palmierite-type Sr₃V₂O₈, Sn_V, 12.5% Sn
functional: DFT (r2SCAN)
remark: doubtful: the cell's symmetry or starting geometry may have kept it from a lower structure
maximum atom-resolved spin moment: 0.322 μB

TiNiAl₅ (space group #123)
functional: TM
density of states N(E) averaged over approximately E_F ± 0.4 eV: 0.472 states/eV per atom

MoCo₃Si₅ (space group #156), (112̄0) surface, 5.7 Å film
functional: HISS
remark: doubtful: it includes the strain energy of another functional's geometry
surface energy per unit area: 2.39 J m⁻²

CaZnSi (space group #194), (112̄0) surface, 8.4 Å film
functional: DFT (LDA)
CBM depth below vacuum: 3.28 eV

MgCdSSe (space group #8)
functional: DFT (r2SCAN)
average electron effective mass: 0.20 m_e

K₂Li₂ThS₄ (space group #12), (010) surface, 6.2 Å film
functional: HISS
calculated lowest direct band-gap energy E_dir: 2.575 eV

Ti₈AlSb₂ (space group #12), (110) surface, 11.8 Å film
functional: MS-PBEl
density of states N(E) averaged over approximately E_F ± 0.2 eV: 1.137 states/eV per atom

IrPTe (space group Pca21)
functional: HISS
calculated electronic band gap: 1.72 eV

YAlNb₂O₈ (space group #5)
functional: MS2
remark: doubtful: it includes the strain energy of another functional's geometry
formation energy per atom: -3.10 eV per atom

AgCu₆ (space group #71), (110) surface, 6.3 Å film
functional: DFT-PBEsol
density of states N(E) averaged over approximately E_F ± 0.2 eV: 0.339 states/eV per atom

CsNaHgF₆ (space group #149), (112̄0) surface, 11.8 Å film
functional: DFT (r2SCAN)
ionization energy: 7.95 eV

ScZnCrO4 (space group Imma), neutral Cr-on-Sc antisite, 28-atom cell, from the pure elements
functional: r2SCAN+rVV10
formation enthalpy: 3.24 eV

HfZrBi (space group #62), (001) surface, 14.2 Å film
functional: HISS+SOC
density of states N(E) averaged over approximately E_F ± 0.2 eV: 0.688 states/eV per atom

CdCN₂ (space group #166)
functional: DFT (r2SCAN)
unit cell dimension a: 3.547 Å
unit-cell edge length c: 14.55 Å
experimental value: a = 3.532, c = 14.555 Å (diffraction)

CaPtSi (space group P213), (001) surface, 12.6 Å film
functional: DFT-PBEsol
surface energy per unit area: 1.39 J m⁻²

WMoS₃Se (space group #12), 2D sheet, 3 layers
functional: vdW-DF-cx
calculated electronic band gap: 0.98 eV

RuIr (space group #8), neutral V_Ir (site 4 of 5), 30-atom cell, Ir-rich
functional: DFT-PBEsol
formation enthalpy: 2.67 eV

CaTiF₆, (001)-oriented film, about 8 Å thick, with H for the outermost F
functional: DFT (r2SCAN)
calculated lowest direct band-gap energy E_dir: 3.086 eV

ordered Si₀.₅Sn₀.₅ (space group #5)
functional: DFT (r2SCAN)
calculated electronic band gap: 0.41 eV

W₅MoAlNi (space group #25)
functional: OFR2
calculated electronic band gap: 0.00 eV

CoTeO3 (space group Pnma), (001) surface, 10.5 Å film
functional: DFT (r2SCAN)
remark: not the ground state
ionization energy: 5.05 eV

3R-WS2 (space group R3m), sheet, 1 layer
functional: TASK
CBM depth below vacuum: 3.78 eV

ScCuGe (space group #189)
functional: DFT-PBEsol
density of states N(E) averaged over approximately E_F ± 0.2 eV: 0.172 states/eV per atom

Zr₂Pt₂GaAl (space group #187)
functional: hybrid DFT (HSE06)
density of states N(E) averaged over approximately E_F ± 0.4 eV: 0.556 states/eV per atom